At the r²SCAN+rVV10, from the optical spectrum level, K3Au2Hg intermetallic [Cmcm] shows a free-carrier plasma energy of 3.22 eV.
At the r²SCAN+U level, He2MgNiF6 [R-3] shows a modulus of elasticity in shear of 34 GPa and a modulus of elasticity in tension of 88 GPa.
At the PBEsol, harmonic level, lithium platinum hydride (LiPtH3) [Pm-3m] shows a softest optical mode frequency at q = 0 in GGA-PBEsol (negative if unstable) of 134 cm-1, a highest zone-centre vibrational frequency in PBEsol neglecting LO–TO splitting of 1580 cm-1, a lowest cell-doubling zone-boundary phonon frequency from PBEsol (imaginary frequencies given as negative) of 54 cm-1, a PBEsol frequency of the most unstable phonon mode (negative, or 0 if no mode is unstable) of 0 cm-1, a maximum phonon frequency (PBEsol) of 1859 cm-1 and a centroid of the PBEsol phonon density of states of 591 cm-1.
According to r²SCAN, from the elastic constants, scandium rhodium boride (ScRh3B2) [P-62m] has a longitudinal elastic wave velocity of the polycrystalline aggregate of 6.69 km/s, a v_t (polycrystal) of 3.54 km/s and a Debye temperature θ_D calculated from elastic constants of 506 K.
At the optB86b-vdW level, Li2BiSeBr3 [R3m] shows a V/N of 27.8 A^3/atom.
At the r²SCAN+rVV10 level, TlHg5Cl11 [C2/m] shows a V/N of 26.7 A^3/atom. As measured, it has a volume of 27.67 Å³/atom (diffraction).
According to anisotropic Eliashberg theory in PBEsol, ordered Zr1.5Ti0.5PbN [P3m1] has a superconducting transition temperature from anisotropic Eliashberg theory of 0.4 K.
At the r²SCAN+rVV10 level, beta-Li2TiO3 shows an average effective mass of the heavier carrier of 2.16 mₑ and an average effective mass m* of the heavier charge carrier relative to that of the lighter one of 1.14.
According to r²SCAN+rVV10, thallium gold selenide (TlAuSe) [Cmcm] has a D_calc of 9.47 g/cm3, an energy relative to the most stable decomposition products of 48 meV/atom and a cohesive energy of the solid of 3.20 eV per atom.
According to HSE06, thallium strontium fluoride (Tl2SrF4) [P-3m1] has a calculated minimum direct band gap of 4.65 eV.
At the r²SCAN, for the best-conducting or the mean polarisation level, SrTl4 intermetallic [I4/mmm] shows a lowest plasmon excitation energy (polarization-averaged or polarized along the best-conducting direction) of 9.96 eV.
At the HSE06 level, Na2HgGeO4 [I-4] shows a calculated minimum direct band gap of 3.06 eV.
At the r2SCAN level, TiRhPt2 [P4/mmm] shows a D_calc of 15.36 g/cm3, an energy relative to the most stable decomposition products of -8 meV/atom, a cohesive energy of the solid of 6.27 eV per atom and a total DOS at the Fermi energy of 0.65 per eV per atom.
At the r²SCAN+rVV10 level, Dy2CCl2 [P-3m1] shows a V/N of 21.5 A^3/atom.
According to PBEsol, barium bismuth platinum oxide (Ba2BiPtO6) [Fm-3m] has a D_calc of 8.60 g/cm3 and a total DOS at the Fermi energy of 0.80 per eV per atom.
According to r2SCAN, thorium bismuth antimonide (ThBiSb) [P4/nmm] has a calculated bandgap energy of 0.00 eV.
According to r2SCAN, BAsO3 [P213] has a V/N of 22.4 A^3/atom.
According to HSE06, Li5TiP3 [Imm2] has a calculated bandgap energy of 1.87 eV.
At the PBEsol level, SnSbTe [P3m1] (wavelength: 300, thickness: 10) shows a reflectance at 300 nm of 67 %, a −ε′/ε″ (300 nm) of 1.52, a lightness in CIE L*a*b* colour space of 90, a CIELAB red–green component of -1, a CIELAB yellow-blue coordinate b* of -1 and a metric chroma (C*) of 1.
According to r²SCAN, static, by perturbation theory, RbCdAs3O6 [Ama2] has a static second-harmonic d coefficient for like polarizations in the most favorable direction of 4.32 pm/V and a powder d_eff in the static limit of 1.91 pm/V.
At the phonons alone in PBEsol, at 300 K level, thorium ruthenium germanide (ThRu2Ge2) [I4/mmm] shows an electron mean free path at 300 K of 6.9 nm.
At the r2SCAN level, sodium lithium germanide (NaLi2Ge) [Fm-3m] shows a net spin moment of 0.00 μB/atom.
According to r²SCAN with independent particles and r²SCAN's gap, where absorption reaches 1 per μm, Ca(N3)2 [Fddd] (gap: own, wavelength: 589, thickness: 500) has an E(α = 1 μm⁻¹) of 4.45 eV.
At the r²SCAN, of the electrons alone, at long wavelengths level, RbBaBr3 [R3c] shows a birefringence Δn of 0.014 and a n of 1.609.
According to r²SCAN+rVV10, ScOCl [Pmmn] has a VB1–VB2 splitting at the VBM of 0.12 eV, a smallest splitting between the lowest and next conduction bands near the conduction band minimum of 0.00 eV, a minimum energy spacing between the highest and second-highest valence bands near the band edge of 0.00 eV, a smallest principal electron effective mass in the layer plane of 0.86 mₑ and an in-plane electron effective mass anisotropy ratio (max/min) of 3.7.
According to r2SCAN, Mg2SnO4 [R3m] has a m_e* of 0.30 mₑ.
At the r²SCAN+rVV10 level, rubidium calcium scandium oxide (RbCa2ScO4) [Cmmm] shows a net spin moment of 0.00 μB/atom.
According to r2SCAN, magnesium beryllium arsenide (Mg2Be2As3) [R-3m] has a V/N of 17.2 A^3/atom.
According to r2SCAN, ordered KTa0.5Nb0.5O3 [Cm] (spin polarization neglected) has a calculated minimum direct band gap of 2.84 eV.
At the r²SCAN, from the optical spectrum level, calcium platinum silicide (CaPt2Si2) [I4/mmm] shows a free-carrier plasma energy of 5.44 eV.
At the rev-vdW-DF2 level, CaInSbTe3 [C2/m] shows a D_calc of 5.64 g/cm3, an energy relative to the most stable decomposition products of 27 meV/atom and a total DOS at the Fermi energy of 0.00 per eV per atom.
At the PBEsol, for the best-conducting or the mean polarisation level, Zr3InN [Cmcm] (wavelength: 633, thickness: 10) (remark: above a zero of ε1 at 1.33 eV that is too damped to count) shows a lowest plasmon excitation energy (polarization-averaged or polarized along the best-conducting direction) of 15.15 eV.